Computed values

Compound; Space group; System; experimental value; Method; Remark; Result
cubic perovskite lead titanate; -; -; PbTiO3 (macedonite, P4mm): formation enthalpy = -1198.7 kJ/mol (298.15 K); WC; doubtful: it includes the strain energy of another functional's geometry; formation energy from the elements -2.38 eV per atom
rhombohedral graphite (carbon); -; initial space group R3̄m, form 2; volume = 8.74 Å³/atom (diffraction); optB88-vdW; -; volume 8.8 Å^3/atom
brucite MgH₂O₂; P3̄m1, trigonal; [0001]–[11̄00] shear strain: +6.75%; -; DFT-LDA; -; lowest zone-center optical phonon frequency (negative if imaginary) 180.8 cm⁻¹
Au₅Ag; P2/m, monoclinic; -; -; DFT (PBE); -; N(E) within ~0.2 eV of EF 0.268 states/eV per atom
LaYAl2O6; Imm2; -; -; SevenNet-0 (machine-learned potential); without LO-TO splitting; highest phonon wavenumber at q = 0 (without LO–TO splitting) 725 cm⁻¹
Cd2SeS; P-4m2; +2% uniaxial strain along [100]; -; DFT (PBEsol); -; "mh* (harmonic average over directions) 0.195 m0; E_strained − E_unstrained 1.404 meV atom⁻¹; stress along the uniaxial loading direction (positive for tension) 0.922 GPa"
InGa2As2Sb; P3m1; -; -; MACE-MPA-0 (machine-learned potential); -; volume 27.9 Å^3/atom
Zr₂GeSiO₈; I4̄, tetragonal; -; -; vdW-DF-cx; doubtful: it includes the strain energy of another functional's geometry; formation energy from the elements -2.99 eV per atom